Computed values

compound & space group & system & theory & remark & result & lab value \\
\hline
TiCoC2 & P4/nmm & - & MACE-MPA-0 (machine-learned potential) & without LO-TO splitting & ω$_{max}$(Γ) 1163 1/cm & - \\
GeS$_2$ & Fd$\bar{3}$m & - & MACE-MPA-0 (machine-learned potential) & - & heat of formation -0.19 eV per atom & GeS2 (P21/c): formation enthalpy = -125 kJ/mol, or -0.431 eV per atom (at 298 K, by fluorine bomb calorimetry) \\
ScPO4 & P6222 & - & HSE06 & - & heat of formation -3.04 eV per atom & - \\
Cs2KTiF6 & Fm-3m & -2.25% biaxial strain in the (111) plane & GGA-PBEsol & - & net magnetic moment μ 0.10 μB per atom & - \\
LiVPtHg & F-43m & on the lattice of LiVPtZn & r2SCAN+rVV10 & - & calculated E$_g$ 0.69 eV & - \\
AlFeCu$_2$O$_4$ & P$\bar{3}$m1 & +2% biaxial strain parallel to (10$\bar{1}$0) & GGA-PBEsol & - & net magnetic moment μ 0.12 μB per atom & - \\
MnHg3Se4 & P-43m & +1% biaxial strain in the (111) plane, other dimensions held & HSE06 & - & maximum local spin moment 4.454 μB & - \\
Ni$_2$CoMoSi$_5$ & Imm2 & -2% biaxial strain parallel to (100) & GGA-PBEsol & - & DOS near E$_F$ (about ±0.2 eV) 0.545 states/eV per atom; strain energy 11.73 meV atom⁻¹; average of the two in-plane principal stresses (tension taken as positive) -7.208 GPa & - \\
HfPt2P2 & P-3m1 & - & r²SCAN & - & volume 16.8 Å³ per atom & - \\
TlY$_3$ & Pm$\bar{3}$m & -1.5% biaxial strain parallel to (111) & OFR2 & - & DOS near E$_F$ (about ±0.2 eV) 1.452 states/eV per atom; mean carrier speed at the Fermi energy 2.260 10⁵ m/s; strain energy 4.354 meV atom⁻¹; average of the two in-plane principal stresses (tension taken as positive) -1.632 GPa & - \\
Zr$_4$S$_2$Se$_5$Te & P3m1 & -1.5% biaxial strain parallel to (0001) & sX-LDA & - & DOS near E$_F$ (about ±0.4 eV) 0.173 states/eV per atom & - \\
Ni5CdP & P4/mmm & - & OFR2 & - & volume 12.0 Å³ per atom & - \\
CrC$_2$ & P6/mmm & - & OFR2 & not the ground state & net magnetic moment μ 0.75 μB per atom & - \\
ilmenite SnMgO$_3$ & - & - & r²SCAN & - & calculated E$_g$^dir 3.703 eV & - \\
RhCs$_4$O$_4$ & C2/m & - & GGA-PBEsol & - & maximum local spin moment 1.527 μB & - \\
MAX-phase GaTa$_2$C & - & - & MS2 & - & DOS near E$_F$ (about ±0.2 eV) 0.373 states/eV per atom & - \\
Au$_5$Ag$_5$Pt$_2$ & Pmmm & - & EAM (force field) & - & volume 16.4 Å³ per atom & - \\
Sn$_2$AuNiPd$_4$ & Pmmm & - & HSE06 & - & volume 15.8 Å³ per atom & - \\
ZrSe$_3$ & P2$_1$/m & under biaxial strain of +3% in the (001) plane, other dimensions fixed & rev-vdW-DF2 & - & absorption edge at α = 10 μm⁻¹ 1.474 eV; optical reflectivity at a wavelength of 589 nm 35.26 %; n at 589 nm 3.734; extinction coefficient κ (λ = 589 nm) 0.813; n at 193 nm 1.066; extinction coefficient κ (λ = 193 nm) 1.817 & - \\
ordered Cd$_{0.8}$Zn$_{0.2}$S & R3m & - & vdW-DF2 & doubtful: it includes the strain energy of another functional's geometry & heat of formation -0.79 eV per atom & - \\
Ga$_4$CuPd$_3$La$_2$ & P$\bar{4}$m2 & - & PBEsol+DMFT & - & highest long-lived on-site d-electron moment in the paramagnetic (PM) phase 0.018 μB; instantaneous d-shell moment (maximum over sites) 0.754 μB; quasiparticle mass renormalisation 1.005 & - \\
Ni$_4$Pt & I4/mmm & non-spin-polarized & r²SCAN & - & volume 11.5 Å³ per atom & - \\
Au5Cu3 & I4mm & - & HSE06 & - & volume 15.6 Å³ per atom & - \\
Co$_2$Mn$_2$TiZr & Pc & - & GGA-PBEsol & - & crystallographic density D$_x$ 7.954 g/cm^3; nearest-neighbor distance averaged over all atoms 2.455 Å; lattice parameter a 4.788 Å; length of lattice vector b 4.798 Å; unit-cell edge length c 8.017 Å; β (conventional cell) 123.7 ° & - \\
W$_2$HfN$_3$ & P2$_1$/m & - & GGA-PBEsol & - & volume 10.4 Å³ per atom & - \\
InGa3Al4N8 & P3m1 & at 3 GPa & r²SCAN & - & volume 11.2 Å³ per atom & - \\
Ta2AlWN2 & P21/m & - & SevenNet-0 (machine-learned potential) & - & lowest zone-centre optic mode frequency (negative when imaginary) 70.97 1/cm & - \\
PdMg$_2$Sr & Cmcm & - & GGA-PBEsol & - & optical reflectivity at a wavelength of 589 nm 67.36 %; n at 589 nm 1.398; extinction coefficient κ (λ = 589 nm) 3.374; n at 193 nm 0.741; extinction coefficient κ (λ = 193 nm) 1.070 & - \\
monoclinic ZnSnGeO5 & No. 15 & - & SevenNet-l3i5 (machine-learned potential) & - & volume 13.5 Å³ per atom & - \\
h-BN & P63/mmc & -3.6% uniaxial strain along [1-100] & GW (G0W0 from PBE) & - & calculated E$_g$^dir 5.210 eV & BN (hexagonal (layered), P63/mmc): smallest direct gap = 6.42 eV (film, 300 K, photocurrent excitation spectroscopy) \\
Sn$_2$AuCu$_5$ & Amm2 & - & r²SCAN & - & volume 15.0 Å³ per atom & - \\
beta-TaNO & P2$_1$/c & - & r2SCAN+SOC & - & volume 10.7 Å³ per atom & volume = 10.66 Å³/atom (diffraction) \\